Calculated properties

According to GW (G0W0 from PBE), zinc-blende gallium monoarsenide has a computed E_g^dir of 1.338 eV. Experiment gives it a band gap of 1.43 eV (bulk).

According to HSE06, NiSi3P4 (I-42m, no. 121) has a computed E_g^dir of 1.029 eV.

According to PW91, NaRhO2 (R-3m) (on the lattice of NaCoO2) has a computed E_g^dir of 1.626 eV. In the lab, unstrained NaRhO2 (R-3m) shows a band gap of 1.8 eV (298 K, UV-vis diffuse reflectance).

According to HSE06@PBE, sphalerite-type cadmium(II) selenide (-2.4% uniaxial strain along [001]) has a computed E_g^dir of 1.313 eV. In experiments on unstrained CdSe (zincblende, F-43m), the band gap is 1.7 eV (300 K).

According to PBE, lime (calcia) (+2.4% biaxial strain in the (001) plane) has a computed E_g^dir of 4.064 eV. In experiments on unstrained CaO (NaCl structure, Fm-3m), the smallest direct gap is 6.88 eV (2 K, at X).

At the GW (G0W0 from PBE) level, rock-salt sodium fluoride (Fm-3m, no. 225) (-0.5% biaxial strain in the (001) plane) shows a computed E_g^dir of 10.62 eV. When unstrained NaF (NaCl structure, Fm-3m) is measured, the band gap is 11.6 eV.

According to GW (G0W0 from PBE), zinc-blende GaN (F-43m) has a computed E_g^dir of 2.880 eV. In the lab, it shows a band gap of 3.24 eV (zincblende, 300 K, direct).

According to HSE06, B3N2As (I-4m2, no. 119) (-3% uniaxial strain along [100], other dimensions held) has a computed E_g^dir of 1.398 eV.

At the PBEsol level, Zn2SSe (P3m1, no. 156) (-1.5% biaxial strain in the (0001) plane, other dimensions held) shows a computed E_g^dir of 1.531 eV.

According to r²SCAN, titanium orthosilicate (I-4, no. 82) (on the lattice of GeSiO4) has a computed E_g^dir of 5.129 eV.

According to HSE06, Ruddlesden-Popper distrontium titanate (I4/mmm, no. 139) has a computed E_g^dir of 3.671 eV.

According to GW (G0W0 from PBEsol), rock-salt barium monosulfide (Fm-3m, no. 225) has a computed E_g^dir of 3.514 eV. When BaS (Fm-3m) is measured, the smallest direct gap is 3.94 eV (NaCl type, single crystal, 2 K, direct gap at X point).

At the GLLB-SC level, NaCl-type strontium monosulfide shows a computed E_g^dir of 5.286 eV. In experiments on it, the smallest direct gap is 4.83 eV (NaCl structure, 2 K, at X).

According to PW91, rock-salt rubidium chloride (Fm-3m, no. 225) has a computed E_g^dir of 5.084 eV. Experimentally, it has a band gap of 8.3 eV.

At the PBEsol level, hexagonal zinc telluride (P63mc, no. 186) (-3.6% biaxial strain in the (0001) plane) shows a computed E_g^dir of 1.203 eV. When ZnTe (P63mc) is measured, the band gap is 2.3 eV (nanostructure, micro-photoluminescence of single nanowires at room temperature).

According to HSE06@PBE, AlSb (F-43m) has a computed E_g^dir of 2.248 eV. Experiment gives it a smallest direct gap of 2.22 eV (zincblende, 298 K, electroreflectance).